Q: What does PBEsol give for NaPCO [R3m]?
A: The calculated band gap is 2.51 eV.

In experiments on GaAs (F-43m) at ambient pressure, the highest zone-centre phonon is 269 cm⁻¹ (far-infrared ellipsometry).
Task: estimate the PBEsol result for zinc-blende GaAs [F-43m] (at 2 GPa) (remark: without LO-TO splitting).
Answer: highest phonon wavenumber at q = 0 (without LO–TO splitting) 272 cm⁻¹

Task: estimate the PBE result for CsCl-type LiAg [Pm$\bar{3}$m] (remark: without LO-TO splitting).
Answer: highest phonon wavenumber at q = 0 (without LO–TO splitting) 309 cm⁻¹

Task: estimate the PBEsol result for MgGeN2 [I-42d].
Answer: V/N 11.8 Å^3/atom

Q: What does r2SCAN give for KVF$_3$ [Pm$\bar{3}$m] (on the lattice of KMgF3) (remark: without LO-TO splitting)?
A: The highest phonon wavenumber at q = 0 (without LO–TO splitting) is 636 cm⁻¹.

In experiments on PbF2 (Fm-3m), the shear modulus is 22.7 GPa (β), the Young's modulus is 60.6 GPa (β), the C11 is 91 GPa (cubic), the C12 is 47.1 GPa (at room temperature) and the C44 is 24.52 GPa (cubic, single crystal).
Task: estimate the PBE result for beta-PbF$_2$.
Answer: shear modulus (VRH average) 22.91 GPa, Hill Young's modulus E$_H$ 61.75 GPa, elastic stiffness constant C$_{11}$ 103.3 GPa, elastic stiffness constant C$_{12}$ 49.57 GPa and elastic stiffness constant C$_{44}$ 20.59 GPa

Task: estimate the PBEsol result for TaVWC$_2$ [R3m] (remark: without LO-TO splitting).
Answer: highest phonon wavenumber at q = 0 (without LO–TO splitting) 689 cm⁻¹

Q: What does PBEsol give for Sr$_4$Te$_3$S [Pm$\bar{3}$m]?
A: The hole effective mass m$_h$* harmonically averaged over directions is 0.343 m₀, the shear modulus (VRH average) is 23.83 GPa, the Hill Young's modulus E$_H$ is 59.23 GPa, the maximum zone-centre vibrational frequency of the computational cell is 148.1 cm⁻¹, the SrS–SrTe mixing energy (Fm$\bar{3}$m endmembers as reference) is 68.97 meV per atom and the polycrystalline Poisson's ratio ν (Hill average) is 0.243.

As measured, Li (P63/mmc) has a volume of 21.34 Å³/atom (78 K, diffraction).
Task: estimate the PBE result for hcp Li [P63/mmc].
Answer: V/N 19.8 Å^3/atom

Q: What does r2SCAN give for Ca3GeN [Pm-3m]?
A: The polycrystalline Poisson's ratio ν (Hill average) is 0.228, the v$_L$ (polycrystal) is 6.065 km s⁻¹, the isotropic aggregate V$_S$ is 3.600 km s⁻¹ and the θ$_D$ from the mean sound velocity is 423.6 K.

Task: estimate the vdW-DF2 result for K$_2$CdCl$_4$ [I4/mmm].
Answer: hole effective mass m$_h$* harmonically averaged over directions 2.323 m₀, shear modulus (VRH average) 7.19 GPa, Hill Young's modulus E$_H$ 19.45 GPa, elastic stiffness constant C$_{11}$ 40.39 GPa and elastic stiffness constant C$_{12}$ 8.86 GPa

Q: What does PBEsol give for ScPb$_3$S$_4$ [Pm$\bar{3}$m]?
A: The formation energy per atom is -0.73 eV atom⁻¹.

Experiment gives BN (hexagonal (h-BN), P63/mmc) a smallest direct gap of 6.45 eV (film, doped, 300 K, photocurrent excitation spectroscopy).
Q: What does HSE03 give for BN [P$\bar{6}$m2]?
A: The calculated lowest direct band-gap energy E$_{dir}$ is 5.573 eV.

As measured, unstrained TiC (Fm-3m) has a resistivity of 50 μΩ cm (293 K, density 4.5 g/cm3).
Task: estimate the PBEsol result for cubic TiC (+1.6% biaxial strain in the (110) plane).
Answer: intrinsic resistivity at 300 K 13.4 μΩ-cm

Task: estimate the PET-OMAD-S (machine-learned potential) result for hexagonal La$_2$O$_2$S.
Answer: elastic stiffness constant C$_{44}$ 35.13 GPa, polycrystalline Poisson's ratio ν (Hill average) 0.307, v$_L$ (polycrystal) 5.080 km s⁻¹, isotropic aggregate V$_S$ 2.683 km s⁻¹ and θ$_D$ from the mean sound velocity 331.1 K

Task: estimate the PBE result for L12 Pt$_3$Ag.
Answer: formation energy per atom 0.03 eV atom⁻¹

Task: estimate the GFN1-xTB (tight binding) result for CuAg$_3$Br$_4$ [Pm$\bar{3}$m].
Answer: B$_0$ 58 GPa

Experiment gives Cs2PdC2 (P-3m1) a volume of 29.02 Å³/atom (diffraction).
Q: What does PET-OMAD-S (machine-learned potential) give for Cs$_2$PdC$_2$ [P$\bar{3}$m1]?
A: The V/N is 28.2 Å^3/atom.

Task: estimate the r2SCAN result for Pt (at 5 GPa).
Answer: DOS near E$_F$ (about ±0.2 eV) 1.711 states/eV per atom and mean magnitude of the group velocity on the Fermi surface 4.378 10⁵ m/s

Task: estimate the PBE result for zincblende GeC.
Answer: mixing energy relative to Ge and C in the Fd$\bar{3}$m structure 377.7 meV per atom

Task: estimate the PBEsol result for Ga$_4$P$_3$As [P$\bar{4}$m2] (remark: without LO-TO splitting).
Answer: highest phonon wavenumber at q = 0 (without LO–TO splitting) 373 cm⁻¹

Q: What does PBEsol give for Au$_2$S [Pn$\bar{3}$m] (+2% biaxial strain in the (001) plane, other dimensions held)?
A: The calculated band gap is 1.92 eV.

Q: What does PBEsol give for VWCN [P3m1] (remark: doubtful)?
A: The intrinsic resistivity at 300 K is 22.8 μΩ-cm.

Task: estimate the PBEsol result for TiMo$_3$ [P4/mmm] (remark: without LO-TO splitting).
Answer: highest phonon wavenumber at q = 0 (without LO–TO splitting) 303 cm⁻¹

Q: What does PBEsol give for Al$_2$PSb [P$\bar{4}$m2] (+2.4% uniaxial strain along [110], other dimensions held)?
A: The energy difference ΔE with respect to the unstrained lattice is 4.283 meV per atom and the applied uniaxial stress (σ > 0 for tension) is 2.366 GPa.

Experiment gives HgS (cinnabar, P3121) a longitudinal speed of sound of 2.4 km/s and a transverse speed of sound of 1.27 km/s. Experiment gives HgS (phase not stated) a Debye temperature of 152 K (calorimetric, extrapolated to 0 K).
Task: estimate the LDA result for beta-HgS [F-43m].
Answer: v$_L$ (polycrystal) 3.372 km s⁻¹, isotropic aggregate V$_S$ 1.442 km s⁻¹ and θ$_D$ from the mean sound velocity 166.3 K

Task: estimate the PET-OMAD-S (machine-learned potential) result for TiAu$_2$Al [Fm$\bar{3}$m] (remark: without LO-TO splitting).
Answer: highest phonon wavenumber at q = 0 (without LO–TO splitting) 227 cm⁻¹

Task: estimate the PBEsol result for RuWN [P4/nmm] (on the lattice of ZrWN).
Answer: DOS near E$_F$ (about ±0.2 eV) 0.925 states/eV per atom

Task: estimate the PBE+D3(BJ) result for InAlPAs [P3m1] (+1.5% biaxial strain in the (0001) plane).
Answer: V/N 24.8 Å^3/atom

Q: What does PBE+D4 give for Ba$_2$CaN$_2$ [I4/mmm] (remark: doubtful)?
A: The DOS near E$_F$ (about ±0.2 eV) is 0.760 states/eV per atom.

Q: What does r2SCAN+D3(BJ) give for KLi$_2$Sb [Fm$\bar{3}$m]?
A: The calculated lowest direct band-gap energy E$_{dir}$ is 2.162 eV.

Experimentally, NaN3 (R-3m) has a formation enthalpy of 21.71 kJ/mol (298 K).
Q: What does PBEsol+D3(BJ) give for NaN3 [R-3m] (remark: doubtful: it includes the strain energy of another functional's geometry)?
A: The formation energy per atom is -0.31 eV atom⁻¹.